Computed values

LiEuH3 (space group No. 221)
functional: HSE06
calculated E_gap: 0.80 eV

TlYZr2S6 (space group No. 193)
functional: HSE06
calculated E_gap: 1.88 eV

VTcCl6 (space group No. 148)
functional: r²SCAN+U
calculated E_gap: 0.74 eV

Cs2RbI3 (space group No. 63)
functional: HSEsol
calculated E_gap: 4.66 eV

V2CrSi (space group Ama2)
functional: r2SCAN
calculated E_gap: 0.00 eV

K3NaSn2O6 (space group C2/m)
functional: r²SCANh
calculated E_gap: 4.26 eV

BaMgF4 (space group No. 36)
functional: HSE06
calculated E_gap: 9.16 eV
measured: optical gap = 9.5 eV (absorption onset from transmission and excitation spectra)

CsLaTe2 (space group R-3m)
functional: HSE06
calculated E_gap: 2.21 eV